{"formula": "InRhRuTi(1 1 0) surface", "sg": "F4̄3m, No. 216", "case": "8.8 Å thin film", "xc": "r²SCAN", "E_vac − E_F [eV]": 4.38}
{"formula": "Y5Ag", "sg": "P4/mmm", "case": "Sc substituting for Y (site 1 of 3), 1 in 20", "xc": "r²SCAN", "DOS within ~0.4 eV of E_F [states/eV per atom]": 1.450}
{"formula": "CoLiPO₄", "sg": "C2/c, No. 15", "case": "neutral P_Li defect, supercell size: 42 atoms", "xc": "GGA-PBEsol", "remark": "doubtful", "computed maximum gap around the Fermi energy [eV]": 0.295, "observed": "undoped CoLiPO4 (Pnma): optical gap = 4.6 eV (powder, main absorption edge in diffuse reflectance)"}
{"formula": "hexagonal LiO", "sg": "P6₃/mmc, No. 194", "case": "Cr_Li defect (site 1 of 2), site fraction 1/36", "xc": "GGA-PBEsol", "cell spin magnetic moment [μB]": 1, "largest local spin magnetic moment μ_spin [μB]": 0.972}
{"formula": "CdIn2O4", "sg": "I41/amd", "case": "Cr substituting for In, 1 in 8", "xc": "r2SCAN0", "computed occupied-unoccupied gap [eV]": 3.526, "cell spin magnetic moment [μB]": 3, "largest local spin magnetic moment μ_spin [μB]": 2.668}
{"formula": "KRbSn2SO2", "sg": "C2/m", "xc": "HSE06", "remark": "doubtful: the cell and its end members may not have kept one structure", "mixing enthalpy with respect to R3̄m KRbSn₂O₃ and R3̄m KRbSn₂S₃ [meV atom⁻¹]": 11.87}
{"formula": "ZnHg₄Se₂Te₃(1 0 0) surface", "sg": "Imm2, No. 44", "case": "6.6 Å thin film", "xc": "GGA-PBEsol", "surface energy [J/m²]": 0.22}
{"formula": "NiMgO₃(0001) surface", "sg": "R3̄, No. 148", "case": "4.5 Å thin film", "xc": "r²SCAN", "IP [eV]": 4.67}
{"formula": "BiCa₂F", "sg": "P2₁/c, No. 14", "xc": "r²SCAN", "formation energy per atom [eV atom⁻¹]": -2.25}
{"formula": "GaSrNaF₆", "sg": "P312, No. 149", "case": "O_F defect, O doping level: 5.56%", "xc": "GGA-PBEsol", "cell spin magnetic moment [μB]": 1, "largest local spin magnetic moment μ_spin [μB]": 0.806}
{"formula": "Th₂S₂SeH₂", "case": "As_Se defect in a sheet, site fraction 1/4", "xc": "rMS-RPBEl", "electron affinity (EA) [eV]": 6.60}
{"formula": "Pd₆S", "sg": "P3̄1c, No. 163", "case": "Sn_Pd defect, site fraction 1/36", "xc": "HSE06", "DOS within ~0.4 eV of E_F [states/eV per atom]": 0.376}
{"formula": "CuSr₂O₃", "sg": "Immm, No. 71", "xc": "PBEsol+DMFT", "largest persistent d-electron local moment in the paramagnet [μB]": 0.130, "max. instantaneous d moment [μB]": 0.759}
{"formula": "V₂Ti₃ZrSi₆", "sg": "Pm, No. 6", "case": "neutral Nᵢ defect, supercell size: 24 atoms", "xc": "r2SCAN+SOC", "DOS within ~0.4 eV of E_F [states/eV per atom]": 0.584}
{"formula": "Cs2TlMnCl6", "case": "(110) film, about 8 Å thick (on the ordered crystal's own axes), with F for the outermost Cl", "xc": "HSEsol", "electron affinity (EA) [eV]": 4.00}
{"formula": "Sn₃Mg₄Ca", "sg": "P4/mmm, No. 123", "case": "Cd_Mg defect, Cd doping level: 6.25%", "xc": "AM05", "DOS within ~0.4 eV of E_F [states/eV per atom]": 0.273}
{"formula": "HT-PtTiGe(0 1 0) surface", "sg": "Pnma, No. 62", "case": "3.9 Å thin film", "xc": "r²SCAN", "DOS within ~0.2 eV of E_F [states/eV per atom]": 0.915}
{"formula": "ScMg₄Se₅", "sg": "I4/mmm, No. 139", "case": "Cd_Mg defect (site 2 of 2), site fraction 1/20", "xc": "r2SCAN+SOC", "remark": "doubtful: it includes the strain energy of another functional's geometry", "substitution energy E_sub [eV]": 1.57}
{"formula": "Al₂Ca₃Si₂(0 1 0) surface", "sg": "Immm, No. 71", "case": "8.9 Å thin film", "xc": "HSE06", "E_vac − E_F [eV]": 3.32}
{"formula": "BiCuSr(112̄0) surface", "sg": "P6̄m2, No. 187", "case": "4.5 Å thin film", "xc": "HSE06", "computed band gap E_g [eV]": 0.58}
{"formula": "HgPb₂O₂Cl₂", "sg": "C2/m, No. 12", "xc": "HSE06", "V/N [Å³ per atom]": 22.9}
{"formula": "IrZr₂(1 0 1) surface", "sg": "I4/mcm, No. 140", "case": "4.3 Å thin film", "xc": "r²SCAN", "computed band gap E_g [eV]": 0.00, "observed": "bulk IrZr2 (I4/mcm): band gap = 0 eV (a metal, no gap)"}
{"formula": "InClBr₂", "sg": "P1, No. 1", "case": "atomically thin sheet, 1-layer slab", "xc": "r2SCAN+D3(BJ)", "computed direct band gap [eV]": 3.862}
{"formula": "CdScCsCl₆(112̄0) surface", "sg": "P312, No. 149", "case": "6.7 Å thin film", "xc": "HSE06", "electron affinity (EA) [eV]": 3.21}
{"formula": "Rh₃V₂Mg(1 1 0) surface", "sg": "P4/mmm, No. 123", "case": "8.0 Å thin film", "xc": "GGA-PBEsol", "E_vac − E_F [eV]": 4.55}
{"formula": "AuCuRbCsCl₆", "sg": "I4̄m2, No. 119", "xc": "TASK", "electron effective mass m* [m_0]": 0.49}
{"formula": "Fe8Ga", "sg": "I4/mmm", "case": "(110) surface, 11.9 Å film", "xc": "GGA-PBEsol", "E_vac − E_F [eV]": 5.08}
{"formula": "SbGaTe3", "sg": "P21/m", "xc": "rVV10", "formation energy per atom [eV atom⁻¹]": -0.15}
{"formula": "Ni₂CoTi₂Si₄", "sg": "P3m1, No. 156", "xc": "HSE06", "remark": "doubtful: it includes the strain energy of another functional's geometry", "formation energy per atom [eV atom⁻¹]": -0.58}
{"formula": "Ge₂Bi₂S₅", "sg": "P3̄m1, No. 164", "case": "atomically thin sheet, 1-layer slab", "xc": "LDA", "electron affinity (EA) [eV]": 5.35}
{"formula": "AlCsH₂", "sg": "Cmcm, No. 63", "xc": "r2SCAN+SOC", "remark": "doubtful: it includes the strain energy of another functional's geometry", "formation energy per atom [eV atom⁻¹]": -0.27}
{"formula": "Ir₂FeInO₇", "sg": "Imma, No. 74", "xc": "LDA", "remark": "not the ground state", "net magnetization [μB/atom]": 0.31}